{"formula": "WMoS4", "sg": "Pmmn", "case": "sheet, 1 layer", "xc": "LDA", "electron affinity χ [eV]": 4.38}
{"formula": "BeZn3S3Se", "sg": "P3m1", "case": "(11-20) surface, 3.7 Å film", "xc": "PBE+D3(BJ)", "ionization potential [eV]": 6.33}
{"formula": "monoclinic GeSiO4", "sg": "P2_1, #4", "case": "(001) slab, 7.0 Å thick", "xc": "HSE06@PBE", "ionization potential [eV]": 9.46}
{"formula": "anatase-type zirconium oxide", "sg": "I4_1/amd, #141", "case": "(110) slab, 7.1 Å thick", "xc": "PW91", "ionization potential [eV]": 5.96}
{"formula": "brookite titanium(IV) oxide", "sg": "Pbca, #61", "case": "(010) slab, 4.6 Å thick", "expt.": "TiO2 (brookite, Pbca): mean surface energy = 1 J/m² (calorimetry)", "xc": "PBE", "surface formation energy [J/m²]": 0.60}
{"formula": "GdY5", "sg": "Amm2", "case": "(010) surface, 3.6 Å film", "xc": "PBEsol", "density of states within about 0.2 eV of the Fermi energy [states/eV per atom]": 2.884, "spin polarization around the Fermi energy [%]": -48.17, "highest spin moment of any atom [Bohr magnetons]": 7.329}
{"formula": "VBC", "sg": "P-6m2", "xc": "LDA", "cell parameter a [Å]": 2.755, "length of lattice vector c [Å]": 3.338}
{"formula": "wurtzite HgS", "sg": "P63mc", "expt.": "HgS (P3121): band gap = 2.1 eV (red form)", "xc": "HSE06", "computed minimum direct energy gap [eV]": 0.393}
{"formula": "YB2C2", "sg": "P4/mbm", "case": "(101) surface, 10.2 Å film", "xc": "PBEsol", "electron work function [eV]": 3.52}
{"formula": "rhombohedral YZrCl2", "sg": "R3m, #160", "case": "two-dimensional structure, 1-layer", "xc": "PBE+D3(BJ)", "formation energy from the elements [eV per atom]": -1.39}
{"formula": "rhombohedral Cd2Zn5STe6", "sg": "R3m, #160", "xc": "PET-OMat-S (machine-learned potential)", "incompressibility [GPa]": 40}
{"formula": "rhombohedral BiSbSTe2", "sg": "R3m, #160", "xc": "PBE0@PBE", "computed minimum direct energy gap [eV]": 1.264}
{"formula": "orthorhombic SnCSi10", "sg": "C222, #21", "xc": "PET-OMAD-S (machine-learned potential)", "incompressibility [GPa]": 94}
{"formula": "cubic cobalt metal (Co)", "sg": "Fm-3m, #225", "expt.": "Co (cubic close-packed (fcc), nanocrystalline, Fm-3m): ordered moment = 1.8 μB (film, 21.6 nm, for Co, 300 K, SQUID magnetometry)", "xc": "AM05", "density of states within about 0.4 eV of the Fermi energy [states/eV per atom]": 1.078, "spin polarization around the Fermi energy [%]": -65.30, "highest spin moment of any atom [Bohr magnetons]": 1.688}
{"formula": "orthorhombic Nb2GeS", "sg": "Imm2, #44", "xc": "optB86b-vdW", "average electron speed at the Fermi level [10⁵ m/s]": 3.371}
{"formula": "lonsdaleite germanium", "case": "(0001) slab, 13.4 Å film with H-terminated surfaces", "xc": "PBE", "slab thickness between the outermost non-H nuclei [Å]": 10.77, "minimum interatomic distance excluding H atoms [Å]": 2.476}